First-principles data

At the PBEsol level, Cs2RbZn3H9 in R-3m, #166 shows a B0 of 34 GPa.
According to PET-OMAD-S (machine-learned potential), L12 TiZn3 in Pm-3m, #221 has a B0 of 92 GPa.
At the PBEsol level, HfAl2 in Cmmm, #65 shows a B0 of 114 GPa.
At the PBEsol level, CrPt5 in P-62m, #189 (remark: not the ground state) shows a B0 of 260 GPa.
According to N12, ordered HfGeSe0.5S0.5 in P4mm, #99 has a B0 of 132 GPa.
When ScVO4 (zircon, I41/amd) is measured, the bulk modulus is 178 GPa (300 K, high-pressure powder XRD). At the PBEsol level, ScVO4 in Cmcm, #63 shows a B0 of 87 GPa.
According to PET-MAD-S 1.6 (machine-learned potential), CuAuSn in R-3m has a B0 of 92 GPa.
At the PET-OMat-S (machine-learned potential) level, ordered Mg0.5Hg0.5GeTe2 in P2/m, #10 shows a B0 of 44 GPa.
At the PBEsol level, KSrHgSb in F-43m, #216 shows a B0 of 28 GPa.
At the HSE06 level, IrCu2 in P-3m1, #164 shows a B0 of 205 GPa.
At the PBEsol level, NiPtSn2 in P-3m1 shows a B0 of 136 GPa.
At the PBEsol level, K2AgTlI4 in P2/m, #10 shows a B0 of 14 GPa.
At the MACE-MPA-0 (machine-learned potential) level, La6As2SbP3 in C2/m shows a B0 of 63 GPa.
At the PBEsol level, TiNbWAl in P4mm, #99 shows a B0 of 171 GPa.
At the PET-OMat-S (machine-learned potential) level, In3Ga2Tl2P7 in R3m, #160 shows a B0 of 57 GPa.
At the LDA level, Ca2SeF2 in I4/mmm, #139 shows a B0 of 73 GPa.
At the MACE-MPA-0 (machine-learned potential) level, Ba2CuAl2 in R-3m, #166 shows a B0 of 13 GPa.
At the PET-OMAD-S (machine-learned potential) level, Ba2As in Fm-3m, #225 shows a B0 of 32 GPa.
According to PBEsol, TiAu5 in Cmmm, #65 has a B0 of 170 GPa.
According to LDA, PtIrSi in F-43m, #216 has a B0 of 270 GPa.
At the HSE06 level, CoZnSb in F-43m shows a B0 of 120 GPa.
According to PBEsol, MgNi3Sc4 in Im-3m has a B0 of 95 GPa.
At the PBEsol level, AgTaNb2W4 in C2/m, #12 shows a B0 of 246 GPa.
According to PBEsol, Hf2RuN3 in Immm has a B0 of 290 GPa.
At the PET-OMat-S (machine-learned potential) level, MgVRh2 in P4/mmm, #123 shows a B0 of 134 GPa.
According to PBEsol, AgZnPO4 in I-4 has a B0 of 81 GPa.
According to PET-MAD-S 1.6 (machine-learned potential), Ta2VAlN2 in P4/nmm, #129 has a B0 of 242 GPa.
According to PET-MAD-S 1.6 (machine-learned potential), Cu4Si in I4/m, #87 has a B0 of 140 GPa.
According to PET-OMAD-S+D3(BJ) (machine-learned potential), In3GaAl2P6 in P-4m2, #115 has a B0 of 78 GPa.
According to PBEsol, Cu2HfAs2 in P-3m1, #164 has a B0 of 127 GPa.
According to r2SCAN+D3(BJ), TiZrTaS6 in P3m1, #156 has a B0 of 43 GPa.
At the PBEsol level, ZrRhPdAu in Pmmm, #47 shows a B0 of 206 GPa.